First-principles data

GaAl2P3 (Imm2); PET-OMat-S (machine-learned potential); volume: 21 Å³/atom
ordered CdTe0.75Se0.25 (P-43m, No. 215); BLYP; volume: 36 Å³/atom
face-centered cubic titanium; PBEsol; volume: 17 Å³/atom [lab value: Ti (P63/mmc): volume 17.66 Å³/atom (diffraction)]
HfTeO5 (Pnma, No. 62); SevenNet-l3i5 (machine-learned potential); volume: 19 Å³/atom
YSc2AlN4 (P2/m, No. 10); PBEsol; volume: 11 Å³/atom
ZrTiSn2S8 (P2, No. 3); LDA; volume: 21 Å³/atom
vacancy-ordered double perovskite Cs2MoCl6 (Fm-3m); MACE-MPA-0 (machine-learned potential); volume: 35 Å³/atom [lab value: volume 29.58 Å³/atom (293 K, diffraction)]
monoclinic bismuth antimonate; PBE; volume: 14 Å³/atom [lab value: volume 12.86 Å³/atom (293 K, diffraction)]